{"formula": "Zn2SSe", "sg": "R3m", "case": "(11-20) surface, 3.9 Å film", "xc": "PBEsol", "EA [eV]": 3.3}
{"formula": "CdZn4SSe4", "sg": "Imm2", "case": "(100) surface, 8.0 Å film", "xc": "PBEsol", "average nearest-neighbor distance [Å]": 2.373, "film thickness t from the outermost nuclear positions [Å]": 6.570, "separation of the closest pair of atoms [Å]": 2.257}
{"formula": "PtNi2Si6", "sg": "P-3m1", "case": "(11-20) surface, 3.9 Å film", "xc": "PBEsol", "electronic DOS in a window of about ±0.2 eV centered on the Fermi energy [states/eV per atom]": 0.382}
{"formula": "Li3PSe3S", "sg": "Cm", "xc": "PBE", "average S nearest-neighbor distance [Å]": 2.073, "average Se nearest-neighbor distance [Å]": 2.239}
{"formula": "MnFe2Ni", "sg": "P4/mmm", "case": "(110) surface, 3.4 Å film", "xc": "MEAM (force field)", "surface energy per unit area [J/m²]": 2.0}
{"formula": "ZrTi2N3", "sg": "I4/mmm", "xc": "PET-MAD-S 1.6 (machine-learned potential)", "average volume per atom [Å³/atom]": 11}
{"formula": "beta-ZrSi", "case": "neutral N at an interstitial site (N_i), 24-atom cell, Zr-rich", "xc": "PBE", "defect formation enthalpy ΔHf [eV]": 0.6}
{"formula": "Ge4STe3", "sg": "Cm", "case": "neutral Ge-on-S antisite, 32-atom cell, from the pure elements", "xc": "r²SCAN", "defect formation enthalpy ΔHf [eV]": 1.6}
{"formula": "ScInN2", "sg": "Pmmn", "xc": "PBE", "lowest ω_opt(Γ) (< 0 if imaginary) [cm^-1]": 109.0}
{"formula": "ReO3-type WO3", "xc": "r²SCAN", "average volume per atom [Å³/atom]": 14, "measured": "WO3 (P21/c): volume = 13.24 Å³/atom (diffraction)"}
{"formula": "InGaAlAsSb2", "sg": "C222", "xc": "r²SCAN", "electronic DOS in a window of about ±0.4 eV centered on the Fermi energy [states/eV per atom]": 0.353}
{"formula": "AuCuSn2", "sg": "P-3m1", "case": "(10-10) surface, 11.0 Å film", "xc": "PBEsol", "remark": "doubtful", "electronic DOS in a window of about ±0.2 eV centered on the Fermi energy [states/eV per atom]": 0.436}
{"formula": "4H-Ge", "sg": "P63/mmc", "case": "(0001) surface, 20.0 Å film, hydrogen-capped", "xc": "LDA", "computed E_gap [eV]": 0.3}
{"formula": "NiAl", "case": "(110) thin film, about 12 Å thick, with Fe for the outermost Al", "xc": "PBEsol", "electronic DOS in a window of about ±0.2 eV centered on the Fermi energy [states/eV per atom]": 0.686, "spin polarization near the Fermi level [%]": -42.69, "maximum atom-resolved spin moment [μ_B]": 2.994}
{"formula": "Ge3C5", "sg": "P-43m", "case": "As incorporated on the Ge sublattice (As_Ge), 1 in 24", "xc": "PET-OMAD-S (machine-learned potential)", "substitutional energy [eV]": 0.8}
{"formula": "VMn", "sg": "Pm-3m", "case": "(110) surface, 4.0 Å film", "xc": "LDA (VWN)", "remark": "doubtful", "computed E_gap [eV]": 0.0}
{"formula": "Ge2Sb4Se3Te5", "sg": "Cm", "xc": "r2SCAN+rVV10", "remark": "doubtful: it includes the strain energy of another functional's geometry", "E_f [eV/atom]": -0.1}
{"formula": "NiAs-type CrTe", "xc": "AM05", "electronic DOS in a window of about ±0.4 eV centered on the Fermi energy [states/eV per atom]": 0.694, "spin polarization near the Fermi level [%]": 31.43, "maximum atom-resolved spin moment [μ_B]": 3.207, "measured": "ordered moment = 2.45 μB (NiAs type, for Cr)"}
{"formula": "GaAlNP", "sg": "P3m1", "case": "(11-20) surface, 3.5 Å film", "xc": "MS2", "remark": "doubtful: it includes the strain energy of another functional's geometry", "surface energy per unit area [J/m²]": 0.4}
{"formula": "Ta3Ti", "sg": "Fm-3m", "case": "(110) surface, 7.0 Å film", "xc": "PBE", "average nearest-neighbor distance [Å]": 2.776, "film thickness t from the outermost nuclear positions [Å]": 4.572, "separation of the closest pair of atoms [Å]": 2.763}
{"formula": "FeNiB2", "sg": "Pmc21", "case": "(010) surface, 7.8 Å film", "xc": "PBEsol", "E_vac − EF [eV]": 5.2}
{"formula": "fluorite-type LaH2", "case": "(110) surface, 5.9 Å film", "xc": "r²SCAN", "computed E_gap [eV]": 0.0, "measured": "bulk LaH2 (Fm-3m): band gap = 0 eV (a metal, no gap)"}
{"formula": "orthorhombic PtSi", "sg": "Pnma", "case": "(010) surface, 5.5 Å film", "xc": "PBE", "surface energy per unit area [J/m²]": 1.4}
{"formula": "BaCdPF", "sg": "P4/nmm", "case": "(100) surface, 10.9 Å film", "xc": "r²SCAN", "average nearest-neighbor distance [Å]": 2.590, "film thickness t from the outermost nuclear positions [Å]": 8.814, "separation of the closest pair of atoms [Å]": 2.489}